Simulation summary

| Formula | Space group | Case | Functional | Computed Eg [eV] | measured |
|---|---|---|---|---|---|
| WNi | R-3m | - | GGA-PBE | 0.00 | - |
| hexagonal Zr3C2 | #194 | - | LDA | 0.00 | - |
| orthorhombic V12AlSn3 | #47 | at 10 GPa | r²SCAN | 0.00 | - |
| γ-TaNO | - | -1.5% uniaxial strain along [010] | HSE06@PBE | 3.69 | unstrained TaNO (C2/m): optical gap = 2.15 eV (roughly, at an unstated temperature) |